Computed values

In the lab, AgF3Rb (I4/mcm) shows a volume of 16.94 Å³/atom (diffraction). Within r2SCAN meta-GGA, AgF3Rb in I4/mcm, #140 is found to have an average volume per atom of 16.5 Å³/atom.

Mo2SeTe3 in P3m1, #156 (absolute temperature 300 K) was studied in r2SCAN+rVV10, where its κL,a equals 28 W/m-K, its κL along b equals 28 W/m-K and its κph ∥ c equals 1.6 W/m-K.

Holes in BGaO4Sn in Pnma, #62 was studied in HSE06 + SOC, where its Seebeck coefficient α for a doping density of 1e+18/cm³ at 600 K equals 662 uV/K, its Seebeck coefficient α for a doping density of 1e+19/cm³ at 600 K equals 464 uV/K, its Seebeck coefficient α for a doping density of 1e+20/cm³ at 600 K equals 269 uV/K and its Seebeck coefficient α for a doping density of 1e+21/cm³ at 600 K equals 99 uV/K.

Electrons in Sn3Sr5 in I4/mcm, #140 was studied in HSE06 + SOC, where its Seebeck coefficient α for a doping density of 1e+18/cm³ at 600 K equals -47 uV/K, its Seebeck coefficient α for a doping density of 1e+19/cm³ at 600 K equals -49 uV/K, its Seebeck coefficient α for a doping density of 1e+20/cm³ at 600 K equals -67 uV/K and its Seebeck coefficient α for a doping density of 1e+21/cm³ at 600 K equals -49 uV/K.

Within r2SCAN meta-GGA, Mg2S3Zn in Cc, #9 is found to have an E above hull of 31 meV atom⁻¹, an atomization energy per atom of 3.71 eV per atom and a mass per unit volume of 2.69 g/cm³.

Within r2SCAN+rVV10, FNSi in Pmn21, #31 is found to have an upper limit of the phonon spectrum of 1159 cm⁻¹, a frequency of the uppermost LO branch as q → 0 of 1159 cm⁻¹, an average phonon wavenumber of 539 cm⁻¹, a Debye temperature from the first moment of the phonon density of states of 1034 K, a largest frequency gap in the phonon band structure of 82 cm⁻¹ and a phonon zero-point energy EZP of 100.2 meV atom⁻¹.

Holes in S2TbTl in R-3m, #166 was studied in r2SCAN + SOC, where its highest power factor normalised by the relaxation time at 300 K equals 2.8 ×10¹⁰ W/(m K² s), its highest power factor normalised by the relaxation time at 600 K equals 7.8 ×10¹⁰ W/(m K² s) and its highest power factor normalised by the relaxation time at 900 K equals 14 ×10¹⁰ W/(m K² s).

Within r2SCAN meta-GGA, HfO2 in Pca21 is found to have an rms atomic displacement of hafnium per Cartesian direction at 0 K of 0.026 angstrom and an rms atomic displacement of oxygen per Cartesian direction at 0 K of 0.051 angstrom.

Within r2SCAN+rVV10 and r2SCAN, Ag3VTe4 in P-43m (remark: signs depend on the cell's orientation) is found to have a piezoelectric matrix element d14 (strain-charge form) of -28.7 pC/N.

GdP5 in P21/m was studied in r2SCAN meta-GGA, where its rms atomic displacement of gadolinium per Cartesian direction at 298 K equals 0.081 angstrom and its rms atomic displacement of phosphorus per Cartesian direction at 298 K equals 0.086 angstrom.

9R-BaMnO3 (absolute temperature 600 K) was studied in r2SCAN+U, where its phonon thermal conductivity equals 3.2 W/m-K, its lattice thermal conductivity without isotope scattering equals 3.2 W/m-K, its lattice thermal conductivity at a grain size of 100 nm equals 2.7 W/m-K, its lattice thermal diffusivity αL equals 1.1 mm²/s, its isochoric heat capacity per unit volume equals 2.98 MJ/(m³ K) and its anharmonic linewidth/frequency (heat-capacity-weighted, %) equals 3.2.

Within r2SCAN meta-GGA, Ag2GeS2Se in Cmc21, #36 (remark: signs depend on the cell's orientation) is found to have an ionic Pockels tensor component r33^ion of -2.18 pm/V, an ionic Pockels tensor component r51^ion of 2.79 pm/V, an ionic Pockels tensor component r13^ion of 1.43 pm/V, an ionic Pockels tensor component r23^ion of 1.15 pm/V and an ionic Pockels tensor component r42^ion of 0.98 pm/V.